HSE gives the (001) surface plane of α-GeSe (outermost layer Ge, subsurface Se, from the bulk band edges) a valence band maximum below the vacuum level of 4.8 eV. As measured, GeSe (orthorhombic (GeS-type, Pnma)) has an ionisation energy of 5.47 eV (photoemission).
r²SCAN predicts that the (211) surface of ThRu4P12 [Im-3] (ending in P over ThRu (out of ThRu2) and P, from the bulk band edges) has a valence band maximum below the vacuum level of 4.1 eV.
HSE predicts that the (10-10) surface plane of 2H-AlAuO2 (outermost layer AuO2, subsurface 2 Al, from the bulk band edges) has a valence band maximum below the vacuum level of 5.5 eV.
HSE gives the (100) surface plane of Tl6SCl4 [No. 128] (outermost layer half a layer of Tl2S, subsurface Tl, from the bulk band edges) a valence band maximum below the vacuum level of 4.9 eV.
HSE gives the (010) surface plane of RbOH [No. 36] (outermost layer H, subsurface O, from the bulk band edges) a valence band maximum below the vacuum level of 4.7 eV.
r²SCAN predicts that the (102) surface plane of ZnBaAsF [No. 129] (outermost layer ZnF, subsurface BaAs, from the bulk band edges) has a valence band maximum below the vacuum level of 3.5 eV.
HSE predicts that the (01-11) surface of Ba5Ta4O15 [P-3m1] (ending in BaO2 over O, from the bulk band edges) has a valence band maximum below the vacuum level of 6.6 eV.
HSE gives the (311) surface plane of rock salt MgSe (outermost layer half a layer of Se, subsurface Mg, from the bulk band edges) a valence band maximum below the vacuum level of 6.3 eV.
r²SCAN gives the (101) surface plane of tetragonal perovskite ZrSrO3 (outermost layer half a layer of SrO, subsurface O, from the bulk band edges) a valence band maximum below the vacuum level of 6.6 eV.
HSE gives the (10-10) surface plane of Ge3Te2Se [No. 156] (outermost layer half a layer of GeTe, subsurface GeSe, from the bulk band edges) a valence band maximum below the vacuum level of 4.7 eV.
HSE gives the (010) surface of YO(NO3) [Pcca] (ending in O over N, from the bulk band edges) a valence band maximum below the vacuum level of 9.0 eV.
r²SCAN predicts that the (100) surface plane of Ca2O5S [No. 12] (outermost layer O, subsurface 2 O, S, O, Ca and Ca, from the bulk band edges) has a valence band maximum below the vacuum level of 7.2 eV.
r²SCAN gives the (0001) surface plane of AgF [No. 194] (outermost layer half a layer of F, subsurface Ag, from the bulk band edges) a valence band maximum below the vacuum level of 7.3 eV.
r2SCAN+U gives the (01-12) surface of CoSn(BO3)2 [R-3] (ending in half a plane of O over half a plane of B2O2, half a plane of O and CoSn, from the bulk band edges) a valence band maximum below the vacuum level of 7.8 eV.
HSE predicts that the (001) surface plane of Mo2Ba3O7 [No. 139] (outermost layer O, subsurface Ba, from the bulk band edges) has a valence band maximum below the vacuum level of 1.9 eV.
HSE predicts that the (20-1) surface plane of Bi2Ca2O2S3 [No. 12] (outermost layer S, subsurface Bi, from the bulk band edges) has a valence band maximum below the vacuum level of 5.3 eV.
r2SCAN+rVV10 predicts that the (010) surface plane of InAgSeS [No. 9] (outermost layer Ag, subsurface InSeS, from the bulk band edges) has a valence band maximum below the vacuum level of 5.8 eV.
HSE gives the (101) surface plane of Cu2CaF8 [No. 97] (outermost layer F, subsurface F, from the bulk band edges) a valence band maximum below the vacuum level of 11.6 eV.
HSE gives the (211) surface plane of Cu2LaO4 [No. 88] (outermost layer Cu, subsurface O, from the bulk band edges) a valence band maximum below the vacuum level of 5.2 eV.
r²SCAN predicts that the (100) surface plane of SnMnBiO6 [No. 102] (outermost layer O, subsurface 2 O, BiMnSn, 2 O, O, O and 2 O, from the bulk band edges) has a valence band maximum below the vacuum level of 6.3 eV.
HSE predicts that the (10-1) surface plane of α-SnF2 [No. 15] (outermost layer F, subsurface F, from the bulk band edges) has a valence band maximum below the vacuum level of 5.8 eV.
r²SCAN predicts that the (100) surface plane of type-II clathrate Ge [No. 227] (outermost layer 2 Ge, subsurface 4 Ge, from the bulk band edges) has a valence band maximum below the vacuum level of 5.5 eV. Experiment gives Ge (phase not stated) an ionisation energy of 4.8 eV (photothreshold).
r2SCAN+rVV10 gives the (0001) surface plane of WSeS [No. 187] (outermost layer Se, subsurface W, from the bulk band edges) a valence band maximum below the vacuum level of 5.1 eV.
HSE gives the (100) surface plane of SnPb3Te4 [No. 221] (outermost layer PbSnTe2, subsurface Pb2Te2, from the bulk band edges) a valence band maximum below the vacuum level of 4.1 eV.